Experimentally, Ti2CS (P63/mmc) has a Debye temperature of 611 K (211 MAX phase, calorimetric). At the r2SCAN0 level, Ti₂CS MAX phase shows a Debye temperature (Θ_D) of 783 K. When Pd3Pb (Pm-3m) is measured, the volume is 16.16 Å³/atom (diffraction). According to r2SCAN-L, zvyagintsevite (Pd₃Pb) has a cell volume per atom of 17.3 Å^3/atom. In experiments on Pt2Si (I4/mmm), the volume is 15.49 Å³/atom (diffraction). According to SCAN, Pt2Si (I4/mmm) has a cell volume per atom of 15.0 Å^3/atom. At the r²SCAN level, WAl₄ (No. 8) shows a length of lattice vector a of 5.238 angstrom, a cell length b of 17.673 angstrom, a c of 5.196 angstrom and a ∠(a, c) of 99.78 degrees.